Q: What does GGA-PBE give for RhCoCuNi [No. 25]?
A: The net spin moment is 0.83 μB per atom.

Q: What does PET-OMat-S (machine-learned potential) give for CaPd$_{2}$As$_{2}$(100) surface [No. 139] (thickness t = 6.5 Å)?
A: The E$_{surf}$ is 0.68 J m⁻².

Task: estimate the GGA-PBE result for InScO$_{3}$(11$\bar{2}$0) surface [No. 161] (thickness t = 10.8 Å).
Answer: valence band maximum below the vacuum level 6.68 eV

Q: What does rev-vdW-DF2 give for the neutral zinc vacancy (VZn) in InScZnO$_{4}$ [No. 160] (49-atom cell, chemical potentials of the pure elements) (remark: doubtful: it includes the strain energy of another functional's geometry)?
A: The formation energy is 6.02 eV.

Q: What does GGA-PBE give for In3P2Sb [P2]?
A: The theoretical HOMO-LUMO gap is 0.032 eV.

Task: estimate the AM05 result for TlAgAl$_{2}$F$_{8}$ [No. 139].
Answer: mean high-frequency relative permittivity 2.688 and n$_{∞}$ (orientational average) 1.640

Task: estimate the GGA-PBE result for the neutral fluorine interstitial ($\mathrm{F_{i}}$) in silver chromium diselenide [No. 160] (28-atom simulation cell, +1% equibiaxial strain parallel to (0001)).
Answer: maximum atomic displacement in the host lattice 1.861 Å

Task: estimate the GGA-PBEsol result for Al$_{2}$AsSb(11$\bar{2}$0) surface [No. 156] (thickness t = 6.3 Å).
Answer: valence band maximum below the vacuum level 5.02 eV

Q: What does HSE give for a two-dimensional structure of 3R-moly disulfide (layer number N = 1)?
A: The valence band maximum below the vacuum level is 6.42 eV.
As measured, MoS2 (2H monolayer, P63/mmc) has an ionisation energy of 6.02 eV (monolayer, UPS).

Task: estimate the BLYP result for α-dititanium trioxide(10$\bar{1}$1) surface (thickness t = 8.3 Å).
Answer: electron work function 3.02 eV
When Ti2O3 (R-3c) is measured, the work function is 3.9 eV (single crystal, (10-12) face, UHV cleaved).

Task: estimate the PBE0 result for the neutral indium vacancy (VIn) in LiInSnO$_{4}$ [No. 26] (periodic cell with 28 atoms).
Answer: theoretical HOMO-LUMO gap 0.000 eV, net spin magnetic moment per cell 3 μ_B and largest atomic spin magnetic moment 0.505 μ_B

Q: What does r²SCAN give for BaSr$_{3}$ [No. 225]?
A: The mean atomic volume is 57.8 Å³/atom.

Q: What does LAK give for In substituting for Mg in CaMgNi4 [F-43m] (1 in 4) (remark: doubtful: it includes the strain energy of another functional's geometry)?
A: The substitutional energy is -0.17 eV.

Task: estimate the GGA-PBEsol result for a neutral cadmium antisite on the zinc site (CdZn) in MgCd$_{2}$ZnO$_{4}$ [No. 160] (32-atom cell, chemical potentials of the pure elements).
Answer: formation energy 0.86 eV

Q: What does optB88-vdW give for tantalum(IV) selenide [No. 194] (remark: doubtful)?
A: The electronic DOS in a window of about ±0.4 eV centered on the Fermi energy is 0.650 states/eV per atom.

Task: estimate the EAM (force field) result for MgAg$_{2}$ [No. 71] (remark: doubtful: it relaxed to a cell whose proportions differ from the given one's by over 8%).
Answer: softest optical mode frequency at q = 0 (negative if unstable) 85.06 cm-1